DFT results

| Compound | Symmetry | System | Functional | V/N [Å³ per atom] | experimental value |
|---|---|---|---|---|---|
| Cu8SeO3 | F-43m | - | HSE06 | 15.6 | - |
| Y-Au-Mg compound YAu2Mg2 | I4/mmm, No. 139 | - | HSE06 | 21.5 | - |
| NbSb (niobium antimonide) | P2_13, No. 198 | - | SevenNet-l3i5 (machine-learned potential) | 20.5 | - |
| Cs2Sr2PBi | P4mm | +3% biaxial strain in the (100) plane | PBEsol | 44.7 | - |
| SrAg6F8 (strontium silver fluoride) | R-3, No. 148 | -3% strain applied along the [1-100] axis | r2SCAN | 15.6 | - |
| Cu2ScAlSe4 (copper scandium aluminum selenide) | I-42m, No. 121 | (001) plane strained biaxially by +1% | r2SCAN+D3(BJ)+SOC | 22.6 | - |
| TiSi4TaC6 | P3m1 | - | PBEsol | 11.4 | - |
| CoSi | Pnma | -2.4% biaxial strain in the (001) plane | optB88-vdW | 11.4 | - |
| Zr-Ta-Ti compound ZrTa2Ti3 | P4/mmm, No. 123 | - | revTPSS | 18.1 | - |
| AsSI | P3m1 | - | rev-vdW-DF2 | 26.7 | - |
| AsPd2SiSr | I4mm, No. 107 | - | HSE12s | 18.9 | - |
| InAlP2 (indium aluminum phosphide) | I-42d, No. 122 | (001) plane strained biaxially by +3% | r2SCAN | 23.5 | - |
| LuF3 (lutetium fluoride) | P-3m1, No. 164 | - | r2SCAN | 13.8 | - |
| TaTiC2 (tantalum titanium carbide) | P-6m2, No. 187 | - | r2SCAN | 10.9 | - |
| PbCd5Te6 (lead cadmium telluride) | R3, No. 146 | - | PBEsol | 35.9 | - |
| Li-Sc-Pd compound Li3ScPd4 | Im-3m, No. 229 | - | LDA | 13.4 | - |
| CsRbNa2Se2 (cesium rubidium sodium selenide) | P4mm, No. 99 | - | r2SCAN+D3(BJ) | 31.6 | - |
| VWMoSi6 (vanadium tungsten molybdenum silicide) | Fmm2, No. 42 | - | PBEsol | 13.1 | - |
| Se3Si2 | R-3m, No. 166 | - | rVV10 | 21.6 | - |
| IrPtSn4 | P4/mmm | - | PET-OMat-S (machine-learned potential) | 22.7 | - |
| Cs2O | Fm-3m | - | PET-MAD-S 1.6+D3(BJ) (machine-learned potential) | 30.6 | Cs2O (R-3m): volume 33.10 Å³/atom (diffraction) |
| Sc5YN6 (scandium yttrium nitride) | P-3m1, No. 164 | - | PBEsol | 11.6 | - |
| Zn2Hf2BiSb (zinc hafnium bismuth antimonide) | Imma, No. 74 | - | HSE06 | 21.8 | - |
| BaF6Si | R-3m, No. 166 | +1% strain applied along the [0001] axis | HSE06 | 13.4 | unstrained BaF6Si (R-3m): volume 13.08 Å³/atom (diffraction) |